Within r2SCAN+U, Sr2NiTeO6 (I4/m, No. 87) is found to have a mean spins with what they induce (Ni) of 2 μB.
SrPd4Ge (C2/m, No. 12) was studied in r²SCAN, where its mean interband ε2 from 800 to 2500 nm equals 35.
C12H15O2S4Sb (P-1, No. 2) was studied in r2SCAN+rVV10, where its volume equals 11.6 Å³ per atom.
SrGeSeO6 (P312) was studied in r²SCAN, where its bulk modulus equals 121 GPa.
Within r²SCAN, BaCuN (P42/mmc, No. 131) is found to have a volume of 19.5 Å³ per atom. As measured, BaCuN (C2/c) has a volume of 20.67 Å³/atom (diffraction).
Within r²SCAN, Pd3Cd (I4/mmm, No. 139) is found to have a mean Bader charge (Pd) of -0.18 e and a mean Bader charge (Cd) of 0.54 e.
Within r²SCAN, Sc5CoRh4 (P4/mmm) is found to have an energy of formation of -0.92 eV per atom.
Mg2HfPd8 (C2/m) was studied in r²SCAN, where its states at Fermi level with spin-orbit coupling equals 0.46 per eV per atom.
Within r²SCAN, Ba4Mg (I4/mmm, No. 139) is found to have a colour CIELAB (L*) of 76, a colour CIELAB (a*) of 2, a colour CIELAB (b*) of 5 and a colour CIELAB (C*) of 6.
Within r2SCAN+rVV10, SiH3F (P21/c) is found to have a mean electron mass of 0.82 electron masses.
TiMn3 (C2/m, No. 12) was studied in r²SCAN, where its electrons per atom (filled shells, Ti 3d) equals 2.9, its band centre from the Fermi level (filled shells, Ti 3d) equals -1.43 eV, its electrons per atom (filled shells, Mn 3d) equals 5.7 and its band centre from the Fermi level (filled shells, Mn 3d) equals -2.84 eV.
Within r²SCAN, SrCuSi2 (P21/m, No. 11) is found to have a unscreened plasma energy of free electrons of 3.56 eV, a least unscreened plasma energy over polarisations of 2.33 eV, a lowest plasmon of 14.07 eV, a sunlight absorbed by an opaque piece of 50 %, a daylight through a 10 nm film of 32 % and a width of hyperbolic range of 0.00 eV.